Calculated properties

According to HISS, the (100) SrAu2SiSe4 surface [I222] (9.8 Å film) has a calculated E_gap of 2.77 eV.
According to v2-sregTM, the (100) Ca2Ir2Ni surface [Immm] (8.7 Å film) (remark: doubtful) has a density of electronic states g(E) within roughly 0.2 eV on either side of the Fermi level of 0.858 states/eV per atom.
According to r2SCAN, Co_Au in Au3Cu [Pm-3m] (1 in 24) has a density of electronic states g(E) within roughly 0.4 eV on either side of the Fermi level of 0.292 states/eV per atom, a spin polarization around the Fermi energy of -3.53 %, a cell spin magnetic moment of 2.059 Bohr magnetons and a highest spin magnetic moment among all atomic sites of 2.068 Bohr magnetons.
At the HISS level, B substituting for Ga in In3GaAs4 [Amm2] (1 in 4) shows a calculated width of the largest electronic gap close to EF of 0.863 eV and a calculated HOMO-LUMO gap of 0.863 eV. In the lab, undoped In3GaAs4 (alloy, F-43m) shows a band gap of 0.57 eV (13 K, photoluminescence).
According to PBEsol+SOC, the (110) CrMn2Co surface [P4/mmm] (4.0 Å film) (remark: doubtful) has a density of electronic states g(E) within roughly 0.2 eV on either side of the Fermi level of 1.018 states/eV per atom, a highest spin magnetic moment among all atomic sites of 2.747 Bohr magnetons and a magnitude of the largest atomic orbital magnetic moment of 0.056 Bohr magnetons.
According to HSE12s, SrVSi2O7 [Cmcm] has a calculated width of the largest electronic gap close to EF of 5.215 eV, a calculated HOMO-LUMO gap of 5.215 eV and a highest spin magnetic moment among all atomic sites of 0.816 Bohr magnetons.
At the LDA level, the (100) CsCl2 surface [I4/mmm] (9.4 Å film) shows an electron affinity of 3.68 eV.
At the r2SCAN level, Hf6FeSn2 [P-62m] shows a mean atomic volume of 20.6 Å3/atom.
At the PBEsol level, Al4AsP3 [Pm-3m] shows a highest Γ-point phonon frequency of the simulation cell of 301.4 1/cm and a mixing enthalpy with respect to Fm-3m AlAs and Fm-3m AlP of 14.59 meV per atom.
According to r2SCAN, Re_Si in pentaniobium trisilicide [P6_3/mcm] (1 in 12) has a density of electronic states g(E) within roughly 0.4 eV on either side of the Fermi level of 0.659 states/eV per atom.
At the PBEsol+DMFT level, MgNi2In [P63/mmc] shows a largest screened d-shell local moment in the paramagnetic phase of 0.091 Bohr magnetons, a largest instantaneous d-shell magnetic moment of 0.936 Bohr magnetons and a mass enhancement factor of 1.346.
According to LDA, the (110) SrNi2In2 surface [C2/m] (11.4 Å film) (remark: doubtful: it includes the strain energy of another functional's geometry) has a surface energy σ of 1.12 J/m^2.
According to MACE-MPA-0 (machine-learned potential), the (001) Ta2Pd surface [Fmmm] (12.8 Å film) has a surface energy σ of 2.98 J/m^2.
At the PBEsol level, neutral Ga_Mg in MgPd2Ga [Fm-3m] (32-atom cell) shows a density of electronic states g(E) within roughly 0.4 eV on either side of the Fermi level of 0.386 states/eV per atom.
At the r2SCAN+D3(BJ)-ATM level, In_Ta in M'-yttrium tantalate [P2/c] (1 in 4) shows a cell spin magnetic moment of 2 Bohr magnetons and a highest spin magnetic moment among all atomic sites of 0.684 Bohr magnetons.
At the r2SCAN level, Pb_Fe in tetragonal diiron boride [I4/mcm] (1 in 16) shows a density of electronic states g(E) within roughly 0.4 eV on either side of the Fermi level of 0.499 states/eV per atom, a spin polarization around the Fermi energy of -42.56 %, a cell spin magnetic moment of 33.82 Bohr magnetons and a highest spin magnetic moment among all atomic sites of 2.612 Bohr magnetons.